At the LAK level, rock-salt LiCl (space group Fm-3m) shows a volume of 17.0 Å³/atom. In the lab, it shows a volume of 17.00 Å³/atom (diffraction).

According to vdW-DF-cx, SnNb2O6 (space group C2/c) has a volume of 12.9 Å³/atom. As measured, SnNb2O6 (C2/c) has a volume of 12.87 Å³/atom (diffraction).

At the rev-vdW-DF2 level, nickel orthovanadate (space group Cmce) shows a volume of 10.5 Å³/atom. When it is measured, the volume is 10.65 Å³/atom (diffraction).

At the PBE level, diamond cubic elemental silicon shows a volume of 20.5 Å³/atom. In experiments on Si (Fd-3m), the volume is 20.02 Å³/atom (diffraction).

According to HSE06+D3, dimolybdenum trisulfide (space group P2_1/m) has a volume of 15.6 Å³/atom. Experimentally, it has a volume of 16.48 Å³/atom (diffraction).

According to PET-MAD (a learned potential that was trained on r2SCAN), at its own relaxed structure and not DFT's, LaAu (space group Pnma) has a volume of 27.5 Å³/atom.

At the SCAN level, Ruddlesden-Popper Ba3Zr2S7 (space group P4_2/mnm) shows a volume of 26.9 Å³/atom. When it is measured, the volume is 26.32 Å³/atom (153 K, diffraction).

At the r2SCAN+D4 level, TlAgTe2 (space group I-4m2) shows a volume of 29.4 Å³/atom. As measured, it has a volume of 29.23 Å³/atom (diffraction).

According to LAK, HgSb4S8 (space group C2/c) has a volume of 28.5 Å³/atom. As measured, it has a volume of 24.06 Å³/atom (diffraction).

According to PBE+D3, Heusler Co2FeGe (space group Fm-3m) has a volume of 11.4 Å³/atom.

At the vdW-DF2 level, double perovskite cesium sodium iron chloride shows a volume of 29.4 Å³/atom. In the lab, it shows a volume of 27.64 Å³/atom (300 K, diffraction).

At the revTPSS level, matlockite-type lanthanum oxide chloride shows a volume of 19.4 Å³/atom. Experiment gives LaOCl (P4/nmm) a volume of 19.46 Å³/atom (diffraction).

According to BEEF-vdW, CrB-type scandium monosilicide has a volume of 18.0 Å³/atom.

At the LDA level, BaTiSi3O9 (space group P-6c2) shows a volume of 13.0 Å³/atom. As measured, it has a volume of 13.31 Å³/atom (diffraction).

According to rev-vdW-DF2, Nd3Ga3Ge2O10S3 (space group P-62c) has a volume of 15.4 Å³/atom.

At the r²SCAN level, Sb2O3 (space group Fd-3m) shows a volume of 18.0 Å³/atom. Measurements on it find a volume of 17.17 Å³/atom (diffraction).

At the r2SCAN+D3 level, tetragonal spinel lithium zinc niobate shows a volume of 10.9 Å³/atom. As measured, it has a volume of 11.09 Å³/atom (diffraction).

According to RPBE, rock-salt tin monotelluride (space group Fm-3m) has a volume of 34.1 Å³/atom. In the lab, SnTe (Fm-3m) shows a volume of 31.11 Å³/atom (diffraction).

According to r2SCAN0, praseodymium hexaboride (space group Pm-3m) has a volume of 10.1 Å³/atom. Experimentally, it has a volume of 10.00 Å³/atom (diffraction).

At the revPBE level, SiI4 (space group Pa-3) (remark: it relaxed far from the starting structure) shows a volume of 95.9 Å³/atom. In experiments on it, the volume is 42.98 Å³/atom (diffraction).

At the BEEF-vdW level, titanic chloride (space group P2_1/c) shows a volume of 34.2 Å³/atom. In experiments on it, the volume is 29.62 Å³/atom (150 K, diffraction).

At the PBE level, A15 triniobium germanide (space group Pm-3n) shows a volume of 17.2 Å³/atom. Experiment gives it a volume of 17.25 Å³/atom (diffraction).

At the vdW-DF-cx level, Ta2AlC MAX phase (space group P63/mmc) shows a volume of 14.2 Å³/atom.

At the SCAN level, Y3Sc2Al3O12 (space group Ia-3d) shows a volume of 11.7 Å³/atom. In experiments on Y3Sc2Al3O12 (Ia-3d), the volume is 11.55 Å³/atom (diffraction).

At the rVV10 level, Ba2Cu3O4Cl2 (space group I4/mmm) shows a volume of 19.6 Å³/atom. In the lab, Ba2Cu3O4Cl2 (I4/mmm) shows a volume of 19.10 Å³/atom (diffraction).

At the r²SCAN level, CsCl-type YIr shows a volume of 19.9 Å³/atom. When YIr (Pm-3m) is measured, the volume is 19.65 Å³/atom (diffraction).

According to AM05, Ba2B6O9(OH)4 (space group P2_1) has a volume of 10.0 Å³/atom. As measured, it has a volume of 9.86 Å³/atom (296 K, diffraction).

At the PBE level, Ni3Sn-type Mg0.75Cd0.25 shows a volume of 21.9 Å³/atom.

At the vdW-DF2 level, Ga4SnS7 (space group Pc) shows a volume of 25.8 Å³/atom. In the lab, Ga4SnS7 (Pc) shows a volume of 22.91 Å³/atom (293 K, diffraction).

At the optB86b-vdW level, GdAl2 (space group Fd-3m) shows a volume of 20.4 Å³/atom.

According to LAK, L12 ErPt3 has a volume of 17.6 Å³/atom. Experimentally, it has a volume of 16.63 Å³/atom (diffraction).

At the LDA level, ordered Ba0.6Sr0.4TiO3 (space group C2/m) shows a volume of 11.9 Å³/atom.